DFT results

AlB2-type lutetium diboride was studied in r²SCAN, where its electron-phonon resistivity at 300 K equals 10.2 μΩ-cm.
Within DD-r2SCANH with spin-orbit coupling, Ta2NaRbO6 (No. 160) is found to have a calculated bandgap energy of 4.42 eV.
La3URu3 (R3c) was studied in r²SCAN, where its spin polarization P of the electric current (P < 0 for minority spin) equals 0.0 %, its ωp,min over all directions equals 1.43 eV, its max. eigenvalue of the ωp tensor equals 1.95 eV, its ρλ figure of merit equals 42.5 10⁻¹⁶ Ω m², its best-axis ρλ product equals 30.8 10⁻¹⁶ Ω m² and its ρλ along the worst axis equals 52.5 10⁻¹⁶ Ω m².
Within r²SCAN, BiSr3F4 (No. 123) is found to have a volume of 21.0 Å³/atom.
cubic YHO (F-43m) was studied in r²SCAN, where its net spin moment equals 0.00 μ_B/atom.
ordered Cs0.5Li0.5Cl (No. 129) was studied in r²SCAN, where its electronic part of the relative permittivity at the r²SCAN level equals 2.58.
ZnNaP (No. 129) was studied in r2SCAN+rVV10, where its static dielectric constant ε0 equals 15.2.
PbMn2O6 (P-31m) was studied in r2SCAN+rVV10, where its volume equals 10.6 Å³/atom.
Pt3CaP (No. 129) was studied in PBEsol, where its crystallographic density Dx equals 12.62 g cm⁻³ and its N(EF) equals 0.46 per eV per atom.
NiHfS2 (P3m1) was studied in r2SCAN+rVV10, where its crystallographic density Dx equals 7.56 g cm⁻³, its decomposition energy (negative if stable) equals 19 meV per atom and its cohesive energy per atom equals 5.77 eV per atom.
IrFe7 (No. 229) was studied in r²SCAN, where its crystallographic density Dx equals 9.89 g cm⁻³, its decomposition energy (negative if stable) equals -5 meV per atom and its cohesive energy per atom equals 5.07 eV per atom.
hexagonal cadmium(II) telluride was studied in r²SCAN, where its volume equals 35.3 Å³/atom. In the lab, CdTe (F-43m) shows a volume of 34.01 Å³/atom (diffraction).
Within r2SCAN+rVV10, averaged at 300 K, NiHgBr4 (No. 166) is found to have a mean hole effective mass mh* of 1.86 m_e.
Within r2SCAN+rVV10, PrPtSb (P63mc) is found to have a max. eigenvalue of the ωp tensor of 2.54 eV and a plasma frequency spread Δωp (max − min) of 0.93 eV.
Within r²SCAN, NiBaP2 (No. 63) is found to have a volume of 22.1 Å³/atom.
Within r2SCAN+rVV10, PbLu4C2Sb (No. 51) is found to have a volume of 20.3 Å³/atom.